First-principles data

According to GLLB-SC, beta-N₄Si₃ has a calculated direct band gap of 7.275 eV. Experimentally, N4Si3 (Fd-3m) has a band gap of 4.85 eV (powder, soft X-ray emission and absorption). According to PW91, the (112̄0) face of AsK₄PZn (R3m, no. 160) (8.5 Å thick film) has a calculated direct band gap of 0.373 eV.